* Hf2ZrRh6Ga3 [Immm]: AM05 density of states within about 0.4 eV of the Fermi energy 0.310 states/eV per atom
* SnSi<sub>2</sub> [#141], -2.25% biaxial strain in the (001) plane, other dimensions held: GFN1-xTB (tight binding) energy difference ΔE with respect to the unstrained lattice 13.79 meV per atom, mean in-plane stress σ<sub>∥</sub> (positive = tensile) -4.128 GPa
* CuAl2-type AgIn<sub>2</sub>, -1.5% biaxial strain in the (110) plane: HISS (remark: without LO-TO splitting) maximum zone-center phonon frequency (no LO-TO splitting) 195 cm^-1
* ZrSi3C4 [Amm2]: DFT (PBEsol) hole conductivity effective mass (directional harmonic mean) 1.251 m_0, G<sub>H</sub> 83.42 GPa, Hill-averaged Young's modulus 217.9 GPa, ν<sub>H</sub> 0.306, v<sub>L</sub> (polycrystal) 8.694 km s⁻¹
* MnGe [P213]: WC magnetization M 1.0 μB per atom; vs experiment: saturation moment per atom = 1 μB (cubic B20 (FeSi type), ceramic, high-field magnetisation)
* Zn<sub>5</sub>S<sub>2</sub>SeTe<sub>2</sub> [#119]: DFT (PBEsol) effective mass of electrons 0.11 m_0
* Mg2Si [Fm-3m]: hybrid DFT (HSE06) calculated minimum direct band gap 2.558 eV; vs experiment: smallest direct gap = 2.27 eV (antifluorite, E0 transition at k = 0, tentative assignment, electroreflectance)
* Zn<sub>4</sub>S<sub>3</sub>Se [#115]: DFT (PBEsol) (remark: without LO-TO splitting) maximum zone-center phonon frequency (no LO-TO splitting) 326 cm^-1
* Al<sub>2</sub>BP<sub>2</sub>As [#156], -1.5% biaxial strain in the (10-10) plane: rMS-RPBEl energy difference ΔE with respect to the unstrained lattice 5.724 meV per atom, mean in-plane stress σ<sub>∥</sub> (positive = tensile) -3.298 GPa
* SnGe<sub>3</sub>C<sub>2</sub> [#8], at 4 GPa: PBEsol+SOC (remark: doubtful) density of states within about 0.2 eV of the Fermi energy 0.274 states/eV per atom
* ZrAuGe<sub>2</sub> [#129]: MACE-MPA-0 (machine-learned potential) ΔE<sub>f</sub> -0.5 eV per atom
* PtAg5 [P4/mmm]: DFT (r2SCAN) density of states within about 0.2 eV of the Fermi energy 0.310 states/eV per atom, free-carrier plasma energy averaged over all directions 7.446 eV, intraband plasma frequency ω<sub>p</sub> (E ∥ ab) 7.746 eV, c-axis Drude plasma frequency 6.806 eV, direction-averaged ρλ 9.976 10⁻¹⁶ Ω m², ab-plane ρ × λ 8.928 10⁻¹⁶ Ω m²
* TiNi<sub>2</sub> [#63]: DFT (r2SCAN) minimum optical phonon frequency ω<sub>min</sub> at the Γ point (imaginary modes negative) 121.7 cm^-1
* InAlS<sub>2</sub> [#2]: sX-LDA calculated minimum direct band gap 0.983 eV
* ZrNb<sub>5</sub>C<sub>6</sub> [#123]: DFT (PBEsol) C<sub>33</sub> 693.9 GPa, C<sub>44</sub> 176.2 GPa, ν<sub>H</sub> 0.220, v<sub>L</sub> (polycrystal) 8.709 km s⁻¹, polycrystalline transverse sound velocity 5.216 km s⁻¹, Debye temperature derived from elastic moduli 766.4 K
* In<sub>6</sub>AlAs<sub>6</sub>P [#160]: PET-MAD-S 1.6 (machine-learned potential) average volume per atom 27 Å³/atom
* TiRu<sub>7</sub> [#225]: MACE-MPA-0 (machine-learned potential) v<sub>L</sub> (polycrystal) 6.477 km s⁻¹, polycrystalline transverse sound velocity 3.574 km s⁻¹, Debye temperature derived from elastic moduli 490.0 K
* TiPtCu2 [P4/mmm]: hybrid DFT (HSE06) calculated E<sub>gap</sub> 0.0 eV
* Nb<sub>2</sub>TaIr [#131]: DFT (r2SCAN) electron-phonon resistivity at 300 K 24 μΩ-cm
* ThTeF<sub>2</sub> [#59], -1.6% uniaxial strain along [001]: Hartree-Fock energy difference ΔE with respect to the unstrained lattice 1.707 meV per atom, uniaxial stress σ (positive in tension) -1.651 GPa
* SrAgI<sub>3</sub>Br<sub>3</sub> [#1]: SOGGA (remark: doubtful: the cell and its end members may not have kept one structure) ΔH<sub>mix</sub> relative to SrAgBr<sub>6</sub> (P-1) and SrAgI<sub>6</sub> (P-1) -10.23 meV per atom
* Al<sub>2</sub>NP [#8], -1% uniaxial strain along [100]: DFT (r2SCAN) calculated minimum direct band gap 0.565 eV
* Ba<sub>3</sub>SnTi<sub>2</sub>O<sub>9</sub> [#164]: hybrid DFT (HSE06) calculated minimum direct band gap 4.190 eV
* CdGaAlSe<sub>3</sub>Te [#1]: GW (G0W0@r2SCAN) calculated minimum direct band gap 2.877 eV
* Ag<sub>2</sub>SnGeBr<sub>6</sub> [#146]: DFT (PBEsol) ΔE<sub>f</sub> -0.6 eV per atom
* In<sub>4</sub>P<sub>3</sub>Sb [#160]: DFT (r2SCAN) ΔE<sub>f</sub> -0.3 eV per atom
* Ba4SeTe3 [Pmmm], at 6 GPa: DFT (r2SCAN) static dielectric constant 11
* strontium pyroantimonate weberite, -1.6% biaxial strain in the (001) plane: DFT (PBEsol) minimum optical phonon frequency ω<sub>min</sub> at the Γ point (imaginary modes negative) 53.00 cm^-1, average electronic part of the relative permittivity 4.059, n<sub>∞</sub> (orientational average) 2.015
* Y2PdCdAl4 [Amm2]: DFT (PBEsol) average volume per atom 19 Å³/atom
* Pb<sub>2</sub>VO<sub>4</sub> [#139]: r2SCAN+rVV10 density of states within about 0.2 eV of the Fermi energy 0.220 states/eV per atom, spin polarization ratio near the Fermi energy 99.61 %, highest spin magnetic moment among all atomic sites 0.911 Bohr magnetons
* CdTiBr6 [R-3]: DFT (PBEsol) average volume per atom 27 Å³/atom
* MoVS<sub>2</sub>Se<sub>2</sub> [#187]: r2SCAN+D3(BJ) minimum optical phonon frequency ω<sub>min</sub> at the Γ point (imaginary modes negative) 31.34 cm^-1